{"compound": "NbHf₆C₄N₃", "space_group": "R3m", "system": "(112̄0)-plane biaxial strain: -2%", "method": "r²SCAN", "length of lattice vector c [Å]": 54.15, "ρ [g/cm^3]": 12.75, "average distance from each atom to its closest neighbor [Å]": 2.224, "minimum distance from Hf to its nearest neighbors [Å]": 2.177, "longest center-to-vertex distance in the Hf coordination polyhedron [Å]": 2.340, "out-of-plane strain ε⊥ for the (112̄0) orientation [%]": 1.179}
{"compound": "β-bismuth monoiodide", "space_group": "C2/m", "method": "PBE+D3(BJ)", "volume per atom [Å^3/atom]": 39.4, "lab value": "volume = 39.78 Å³/atom (diffraction)"}